First-principles data

Heusler Pd2ZrAl [Fm-3m] | r2SCAN | atomization energy per atom 5.20 eV per atom
Fe2MgO4 [Imma] | HSE06 (remark: the highest of several in any direction) | LO(Γ) frequency 737 cm⁻¹
NaScSe2O6 [Pnma], at the r2SCAN geometry | DD-r2SCANH with spin-orbit coupling | calculated band gap 6.84 eV [expt.: optical gap = 5.5 eV (298 K, UV-vis diffuse reflectance)]
InTlP2Se6 [P-1] | r2SCAN+D3 (remark: D3 may have made this false) | a-axis length 6.473 Å | unit-cell parameter b 7.602 Å | cell parameter along the c axis 12.193 Å | lattice angle α 100.64 degrees | beta 93.59 degrees | lattice angle γ 113.27 degrees